Calculated properties

When lutetium tantalate (LuTaO4) (P-4m2, No. 115) is calculated with GW (G0W0@PBE) (remark: doubtful), the calculated band gap is 2.6 eV. Experimentally, SrRuO3 (Pnma) has a volume of 12.08 Å³/atom (diffraction). We ran LDA on SrRuO3 (I4/mcm) and found that its V/N is 12 Å^3/atom. In the lab, unstrained SiSe2 (bulk chain structure of edge-sharing tetrahedra, Ibam) shows a highest zone-centre phonon of 515 cm⁻¹ (Raman). When orthorhombic silicon diselenide (+1.5% (001) biaxial strain, out-of-plane dimension fixed) is calculated with CHGNet 0.3.0+D3(BJ) (machine-learned potential) (remark: without LO-TO splitting), the highest phonon wavenumber at q = 0 (without LO–TO splitting) is 415 cm^-1. When InGaSeTe (Ima2, No. 46) (-3.6% (001) biaxial strain, out-of-plane dimension fixed) is calculated with r2SCAN, the mean nearest-neighbour (NN) spacing is 2.789 angstrom, the shortest Te–neighbor distance in the first coordination shell is 2.804 angstrom and the longest Te–X distance (X = first-shell neighbor) is 2.804 angstrom. When molybdenum chromium boride (MoCrB4) (P6/mmm, No. 191) (uniaxially strained by +2.25% along [1-100]) is calculated with SevenNet-l3i5 (machine-learned potential), the elastic strain energy is 4.416 meV/atom and the tension-positive uniaxial stress is 7.531 GPa. We ran PBE on GaAlN2 (P3m1) (+3.6% uniaxial strain along [1-100], other dimensions held) and found that its elastic strain energy is 14.94 meV/atom and its tension-positive uniaxial stress is 11.79 GPa. We ran PBEsol on TaVC2 (P-6) (on the lattice of TaNbC2) and found that its electronic DOS in a window of about ±0.4 eV centered on the Fermi energy is 0.592 states/eV per atom. When Al4AsPSb2 (Pm) is calculated with PBE+D3, the compression modulus is 63 GPa. Experimentally, SnS2 (P-3m1) has a band gap of 2.22 eV (single crystal, n-type, grown by chlorine vapor transport). We ran HSEsol on SnS2 (Fd-3m) (+2% uniaxial strain along [110]) and found that its calculated band gap is 1.9 eV. As measured, Ta2N (phase not stated) has a formation enthalpy of -65 kcal/mol (298 K). When ditantalum nitride (Ta2N) (I41/amd, No. 141) is calculated with SCAN (remark: doubtful: it includes the strain energy of another functional's geometry), the E_form is -0.9 eV per atom. When intermetallic HfTa (Cmmm, No. 65) (+4.5% shear, axes [001] and [010]) is calculated with LDA (VWN), the electronic DOS in a window of about ±0.2 eV centered on the Fermi energy is 1.705 states/eV per atom and the mean magnitude of the group velocity on the Fermi surface is 4.056 10⁵ m/s. In the lab, Cu (Fm-3m) shows a volume of 11.81 Å³/atom (diffraction). When Cu (Fm-3m) is calculated with PBEsol, the V/N is 11 Å^3/atom. We ran PBE on terbium manganese carbide (Tb4Mn3C6) (R-3m, No. 166) and found that its V/N is 14 Å^3/atom. When PbWSe4 (P2/m) is calculated with LDA, the V/N is 24 Å^3/atom. When silver manganese osmium oxide (AgMnOsO4) (P4122, No. 91) is calculated with PBE+U, the net magnetization is 0.3 μ_B/atom. When Mo3VS5Se3 (P3m1) is calculated with r²SCAN+rVV10, the electronic DOS in a window of about ±0.4 eV centered on the Fermi energy is 0.093 states/eV per atom, the electron spin polarization in an energy window around E_F is -37.55 % and the largest atomic spin magnetic moment is 0.972 Bohr magnetons. When VHf3S4Se4 (P-3m1, No. 164) is calculated with PBE+D3(BJ), the net magnetization is 0.1 μ_B/atom. As measured, Ni3Si (Pm-3m) has a formation enthalpy of -149 kJ/mol (298 K). When trinickel silicide (Ni3Si) (Fm-3m, No. 225) is calculated with PBE, the E_form is -0.4 eV per atom. We ran PBE on ordered Ge0.2Si0.8C (R3m, No. 160) and found that its E_form is -0.1 eV per atom. When Ta2NbSi6 (C222) (+1.2% uniaxial strain along [010]) is calculated with PET-MAD-S 1.6 (machine-learned potential), the V/N is 14 Å^3/atom. Measurements on AlN (F-43m) find a smallest direct gap of 5.93 eV (film, spectroscopic ellipsometry). We ran PBE on AlN (F-43m) (+0.75% uniaxial strain along [111]) and found that its calculated E_g^dir is 3.924 eV. When ZrPtS4 (P2/m) is calculated with rSCAN, the calculated E_g^dir is 1.020 eV. We ran PBE on ordered Cd0.25Zn0.75O (Amm2, No. 38) ((001) plane strained biaxially by +1%) and found that its cell length a is 3.380 angstrom, its length of lattice vector b is 6.816 angstrom, its unit-cell edge length c is 9.405 angstrom, its ρ is 5.710 g/cc, its mean nearest-neighbour (NN) spacing is 2.029 angstrom and its shortest Zn–neighbor distance in the first coordination shell is 1.978 angstrom. We ran SevenNet-l3i5 (machine-learned potential) on Ni7Au (P4/mmm) and found that its compression modulus is 200 GPa.